According to HSE03, Li3MgRe2Pd18 (I4mm) has a density of states within about 0.4 eV of the Fermi level of 0.739 states/eV per atom. At the DFT (LDA) level, ordered PbSn₀.₅Si₀.₅As₂ (I4̄2m) (remark: doubtful: it includes the strain energy of another functional's geometry) shows an energy of formation of 0.2 eV per atom. According to rVV10, ordered PdSe₀.₅S₁.₅ (P2₁) has a density of states within about 0.4 eV of the Fermi level of 0.221 states/eV per atom, a shear modulus (Hill average) of 21.86 GPa, a Young's modulus (Hill average) of 56.66 GPa, a Poisson's ratio (Hill average) of 0.296, a longitudinal speed of sound in a polycrystal of 3.792 km/s and a transverse speed of sound in a polycrystal of 2.041 km/s. At the DFT-PBEsol level, hafnium zirconium platinum germanide (HfZr₂Pt₄Ge₄) (Immm) (P = 8 GPa) shows a volume of 16 Å³ per atom. According to DFT-PBEsol, Ti6PtIn (Pm-3) has a bulk modulus of 142 GPa. According to GW (G0W0 from r²SCAN), orthorhombic BaCu₂Se₂ ((001) in-plane biaxial strain of -1.5%) has a theoretical band gap of 1.1 eV. In experiments on BaCu2Se2 (Pnma), the optical gap is 1.8 eV (roughly, at room temperature, by optical transmission and diffuse reflectance, on a polycrystal). According to r²SCAN+rVV10, lanthanum rhodium platinum germanide (La₂RhPt₃Ge₄) (P4̄m2) (remark: doubtful) has a density of states within about 0.2 eV of the Fermi level of 0.553 states/eV per atom. According to PET-OMAD-S (machine-learned potential), the Y-Lu-Au compound YLu₂Au₃ (P4/mmm) has a bulk modulus of 94 GPa.